DFT results

crystal & space group & case & functional & remark & result & experiment \\
\hline
Mg₃Sc₄Ru (1 1 0) surface & P4/mmm, no. 123 & 4.5 Å thick film & BEEF-vdW & - & work function 3.52 eV & - \\
nickel tungstate & P2/c, no. 13 & - & hybrid DFT (HSE06) & not the ground state & volume 10.7 Å³ per atom & volume 10.65 Å³/atom (diffraction) \\
BaMgCu2 & R-3m & Ag substituting for Mg, 1 in 8 & optB88-vdW & doubtful: it includes the strain energy of another functional's geometry & substitution energy 0.07 eV & - \\
Sr₂AgAuO₄ & C2/m, no. 12 & neutral Ag-on-Sr antisite defect, 24-atom host supercell, chemical potentials taken from the elemental phases & hybrid DFT (HSE06) & doubtful: it includes the strain energy of another functional's geometry & energy of formation 7.07 eV & - \\
HgZn₂Te₃ & Cc, no. 9 & - & Stillinger-Weber (force field) & without LO-TO splitting & highest Γ-point phonon frequency 271 cm-1 & - \\
tetragonal sodium alanate (1 0 1) surface & - & 9.0 Å thick film & HISS & - & electron affinity (EA) 0.86 eV & - \\
PtPd₄AgAu₃ & Imm2, no. 44 & - & PET-OMAD-S (machine-learned potential) & - & compression modulus 181 GPa & - \\
PdCuAl₂ & Fm-3m, no. 225 & - & DFT (r2SCAN) & - & mean density of states in a window of roughly ±0.4 eV centred on E_F 0.191 states/eV per atom & - \\
Ba₃Mg₂Al₇ & C2/m, no. 12 & Li incorporated on the Mg sublattice, sublattice concentration 1/6 & AM05 & doubtful: it includes the strain energy of another functional's geometry & substitution energy -0.04 eV & - \\
Y₄GeBi₂Te & P2/m, no. 10 & neutral Bi-on-Ge antisite defect, 32-atom supercell & DFT-PBEsol & - & mean density of states in a window of roughly ±0.4 eV centred on E_F 0.227 states/eV per atom & - \\
PdPt₃S₈ & C2/m, no. 12 & - & hybrid DFT (HSE06) & doubtful: it includes the strain energy of another functional's geometry & alloy formation enthalpy from the Pnnm parent compounds PtS₂ and PdS₂ 68.17 meV/atom & - \\
NbSn₂PtTe₂Se₆ & P-1, no. 2 & - & r2SCAN+D3(BJ) & - & calculated E_gap 0.00 eV & - \\
Mn₄Rh₃AuSb₄ & P-43m, no. 215 & - & LAK & - & volume 20.7 Å³ per atom & - \\
Fe2ZrSi2 & I4/mmm & (100) surface, 7.6 Å film & optB88-vdW & - & total magnetic moment per atom 0.23 μB per atom & - \\
M-fergusonite lutetium niobate (1 1 0) surface & - & 4.7 Å thick film & r2SCAN+D3(BJ) & - & IP 6.73 eV & - \\
Pb₂HfRuO₆ (1 0 0) surface & I4/m, no. 87 & 5.6 Å thick film & hybrid DFT (HSE06) & doubtful: the run may have ended in a false, metastable or unconverged electronic or spin state & total magnetic moment per atom 0.00 μB per atom & - \\
CaPtAs & P-6m2, no. 187 & - & hybrid DFT (HSE06) & doubtful & mean density of states in a window of roughly ±0.4 eV centred on E_F 0.323 states/eV per atom & - \\
Hf₂Zn₃In & Fmmm, no. 69 & neutral Hf vacancy (next to 2 Hf, 4 In and 8 Zn), 36-atom host supercell, chemical potentials taken from the elemental phases & N12 & doubtful: it includes the strain energy of another functional's geometry & energy of formation 2.21 eV & - \\
NbPdGe & Pnma, no. 62 & - & DFT-PBEsol & - & formation energy from the elements -0.57 eV per atom & - \\
NbGe2 & P6422 & W substituting for Nb, 1 in 9 & AM05 & doubtful: it includes the strain energy of another functional's geometry & substitution energy 1.43 eV & - \\
TiW₃ (0001) surface & R-3m, no. 166 & 4.6 Å thick film & DFT (r2SCAN) & - & mean density of states in a window of roughly ±0.2 eV centred on E_F 1.351 states/eV per atom & - \\
K₄BeAs₂ & R-3m, no. 166 & Te incorporated on the As sublattice, sublattice concentration 1/8 & hybrid DFT (HSE06) & - & calculated maximum gap around the Fermi energy 1.260 eV; calculated energy gap between occupied and unoccupied states 0.000 eV & - \\
TiCo₅ & Cmmm, no. 65 & - & MACE-MPA-0 (machine-learned potential) & - & volume 11.6 Å³ per atom & - \\
Mg3Cd2Zn3S8 & Pm & In substituting for Mg (site 3 of 3), 1 in 6 & r2SCAN+D4 & doubtful: the moment doesn't fit the electron count, so bands are partly filled on this k-mesh & total spin magnetic moment of the cell 0.704 μ_B; largest local magnetic moment (spin contribution) 0.166 μ_B & - \\
LiZn₂GaSe₄ & I-42m, no. 121 & Sn incorporated on the Ga sublattice, sublattice concentration 1/4 & DFT-PBEsol & - & substitution energy 1.42 eV & - \\
AuSe6Br2 & P-1 & I substituting for Br, 1 in 6 & r2SCAN+D3(BJ) & - & substitution energy 0.17 eV & - \\
Zr₃Nb₂N₅ (1 0 0) surface & C2/m, no. 12 & 13.8 Å thick film & HSE12 & - & work function 4.74 eV & - \\
Y₃Sc₂AlN₆ (0 1 0) surface & C2/m, no. 12 & 9.8 Å thick film & r2SCAN+rVV10 & - & IP 3.17 eV & - \\
Y₂Pt₆P (0001) surface & R-3m, no. 166 & 22.7 Å thick film & DFT (r2SCAN) & - & work function 4.69 eV & - \\
Sr₂ZrTiO₆ (1 0 0) surface & I4/m, no. 87 & 8.4 Å thick film & hybrid DFT (HSE06) & - & calculated E_gap 4.49 eV & - \\
Sr₃Al₂Sn₄ & C2/m, no. 12 & Ga incorporated on the Al sublattice, sublattice concentration 1/6 & DFT-PBEsol & - & mean density of states in a window of roughly ±0.4 eV centred on E_F 0.268 states/eV per atom & - \\
Ag₃Al (11-20) surface & P-6m2, no. 187 & 7.2 Å thick film & DFT (r2SCAN) & - & average nearest-neighbour interatomic distance 2.714 angstrom; slab thickness between the outermost nuclei 5.678 angstrom; shortest interatomic distance 2.663 angstrom & - \\